sinoite (Si<sub>2</sub>ON<sub>2</sub>) / vdW-DF2 / isotropic shear modulus: 95.4 GPa / Young's modulus of a randomly oriented polycrystal: 229 GPa / isotropic Poisson ratio ν: 0.201 / C<sub>11</sub>: 295 GPa / C<sub>12</sub>: 75.8 GPa / C<sub>13</sub>: 48.4 GPa; vs experiment: shear modulus = 92 GPa (ceramic, hot-pressed), Young's modulus = 230 GPa (ceramic, extrapolated to zero porosity, MgO additive, ultrasonic phase comparison), Poisson's ratio = 0.2 (ceramic, hot-pressed)
LBO (LiB<sub>3</sub>O<sub>5</sub>) in Pna2<sub>1</sub>, No. 33 / MACE-MPA-0 (a learned potential that was trained on PBE), at its own relaxed structure and not DFT's / atomic volume: 9.3 Å³/atom; vs experiment: volume = 8.98 Å³/atom (123 K, diffraction)
Sm<sub>2</sub>Mn<sub>3</sub>Sb<sub>4</sub>S<sub>12</sub> in C2/m, No. 12 / PBE+U (remark: 4f moments left out) / spin moment of manganese: 4.39 μ_B
α-ZrSi in Pnma, No. 62 / vdW-DF3-opt2 / atomic volume: 17.6 Å³/atom; vs experiment: volume = 17.41 Å³/atom (diffraction)
PbCu<sub>2</sub>O<sub>2</sub> in C2/c, No. 15, on the r2SCAN structure / CAM-B3LYP / calculated E<sub>gap</sub>: 4.49 eV; vs experiment: band gap = 1.7 eV (powder, optical measurement)
KIO4 in I41/a / BLYP / electronic dielectric constant: 2.61
UAs2 in P4/nmm / MS2 / spin moment of uranium: 1.51 μ_B; vs experiment: ordered moment = 1.6 μB (tetragonal, for U, neutron diffraction)
cubic ThO<sub>2</sub>, on the r2SCAN structure / HSE06 with spin-orbit coupling / calculated E<sub>gap</sub>: 6.10 eV; vs experiment: band gap = 6.0 eV (fluorite)